First-principles data

crystal & symmetry & case & functional & remark & result & measured \\
\hline
LiK₃I₄ & Pm-3m & - & PET-OMAD-S (machine-learned potential) & - & elastic Debye temperature θD 135.3 K & - \\
hcp Cd & - & - & DFT-PBEsol & - & unit-cell parameter a 2.959 Å; unit cell dimension c 5.541 Å; density 8.887 g cm⁻³; mean nearest-neighbour distance 2.959 Å; average distance from Cd to its 12 nearest neighbors 3.107 Å & a = 2.979, c = 5.617 Å (hcp, 298 K), density 8.65 g/cm³ (distorted hexagonal) \\
ScNaS₂ & R-3m & - & PET-OMAD-S (machine-learned potential) & - & elastic Debye temperature θD 433.3 K & - \\
Ruddlesden-Popper TiSr₂O₄ & I4/mmm & under uniaxial strain of -0.5% in the [001] direction & PET-MAD-S 1.6 (machine-learned potential) & - & average volume per atom 14 Å^3/atom & unstrained TiSr2O4 (I4/mmm): volume 13.58 Å³/atom (diffraction) \\
NbMo3 & Cmmm & - & DFT-r2SCAN & - & bulk modulus 247 GPa & - \\
HfTiCP & P3m1 & - & DFT-PBEsol & - & minimum optical phonon frequency ω_min at the Γ point (imaginary modes negative) 184.3 cm⁻¹ & - \\
CuAl2-type CuIn2 & I4/mcm & - & DFT-PBEsol & without LO-TO splitting & top zone-centre optical mode 182 cm⁻¹ & - \\
InScN₂ & P-4m2 & - & PBEsol on HSE06 bands with spin–orbit coupling & - & electron mobility averaged over all directions at 300 K 596.5 cm2/V·s; μn (⊥ c, T = 300 K) 644.8 cm2/V·s; electron mobility along the c axis at 300 K 500.0 cm2/V·s; p-type carrier mobility at 300 K (orientational average) 43.87 cm2/V·s; μh,ab (300 K) 40.62 cm2/V·s; hole drift mobility μp (∥ c, T = 300 K) 50.35 cm2/V·s & - \\
D022 Al₃Nb & - & under uniaxial strain of +2% in the [110] direction & DFT-PBEsol & - & average lateral strain -0.244 % & - \\
CdHgSe₂ & R3m & - & DFT-PBEsol & without LO-TO splitting & top zone-centre optical mode 181 cm⁻¹ & - \\
zinc blende SiGe & - & -0.5% equibiaxial strain in (001) & DFT (LDA) & - & electron effective mass 0.26 m_0 & - \\
InNaSe₂ & R-3m & biaxially strained by +3.6% in the (0001) plane, cell otherwise fixed & HSE06@PBE & - & calculated smallest valence-to-conduction band gap at the same k-point 1.804 eV & - \\
NaCl-type ScAs & - & under an applied pressure of 10 GPa & DFT-PBEsol & - & DOS within ~0.2 eV of EF 0.137 states/eV per atom; G_Hill 68.61 GPa; Hill-averaged Young's modulus 175.2 GPa; stiffness matrix element C11 309.9 GPa; stiffness matrix element C12 41.29 GPa; stiffness matrix element C44 42.21 GPa & - \\
AlInSb₂ & P-4m2 & -0.75% equibiaxial strain in (001) & WC & - & calculated band gap 0.5 eV & - \\
CuPt & P-6m2 & in the AlCu lattice & DFT-PBEsol & - & room-temperature resistivity 5 μΩ cm & - \\
MgAgSb & F-43m & - & DFT-PBEsol & - & unit-cell parameter a 6.473 Å; density 6.218 g cm⁻³; mean nearest-neighbour distance 2.803 Å & - \\
cubic BiK₃ & Fm-3m & - & DFT-r2SCAN & - & average volume per atom 40 Å^3/atom & BiK3 (P63/mmc): volume 45.17 Å³/atom (diffraction) \\
Al₂BP₃ & P3m1 & -0.8% equibiaxial strain in (0001) & DFT-PBEsol & - & strain-induced change in total energy 1.397 meV per atom; avg. in-plane stress (+ = tension) -1.605 GPa & - \\
rock salt AgBr & - & - & DFT-r2SCAN & - & calculated band gap 1.2 eV & band gap 2.5 eV (powder, UV-vis diffuse reflectance) \\
luzonite-type AlGa₃As₄ & - & - & DFT (LDA) & - & hole effective mass (harmonic mean over directions) 0.117 m_0 & - \\
stishovite (SiO₂) & P4₂/mnm & under an applied pressure of 2.5 GPa & PBE0@PBE & - & calculated smallest valence-to-conduction band gap at the same k-point 8.400 eV & SiO2 (P42/mnm) at ambient pressure: optical gap 8.75 eV (single crystal, 290 K, optical absorption threshold) \\
layered hexagonal MoMgN₂ & - & under an applied pressure of 4 GPa & HSE06@PBE & - & calculated smallest valence-to-conduction band gap at the same k-point 2.329 eV & - \\
MoNbSiC & P-6m2 & - & DFT-PBEsol & - & ΔEf -0.4 eV/atom & - \\
Sn₂TeSe & P4/mmm & - & DFT-PBE & - & average volume per atom 30 Å^3/atom & - \\